Simulation summary

Q: What does BEEF-vdW give for a sheet of SrH₂S₂ (P3̄m1) (1L)?
A: The hole mass (harmonic mean over directions) is 0.919 m_e.

Task: estimate the sX-LDA result for CsVCl₆ (C2/m).
Answer: calculated band gap 1.9 eV

Task: estimate the GGA-PBEsol result for CsFe₂Se₃ (Cmcm).
Answer: density of states within about 0.4 eV of the Fermi level 0.721 states/eV per atom, spin polarisation near the Fermi level -6.74 % and largest spin moment on one atom 0.290 μB
In the lab, it shows an ordered moment of 1.77 μB (for Fe, 3 K, neutron powder diffraction).

Task: estimate the r²SCAN result for a Sr₂Ca₄La(112̄0) slab (P3m1) (film 7.8 angstroms in thickness).
Answer: calculated band gap 0.0 eV

Q: What does BEEF-vdW give for Ag₅F₄Br (I4/m) (remark: doubtful: it includes the strain energy of another functional's geometry)?
A: The formation energy is -1.0 eV per atom.

Q: What does GGA-PBEsol give for FrZnI3 (Cmc21)?
A: The formation energy is -1.1 eV per atom.

Task: estimate the HSE result for a TlSbF₆(100) slab (C2/m) (film 15.3 angstroms in thickness).
Answer: calculated band gap 5.4 eV

Q: What does HSE03 give for ordered PbS₀.₅Se₀.₅ (P4/nmm)?
A: The calculated smallest direct gap is 0.651 eV.
In the lab, PbS0.5Se0.5 (alloy, Fm-3m) shows a band gap of 0.33 eV (300 K).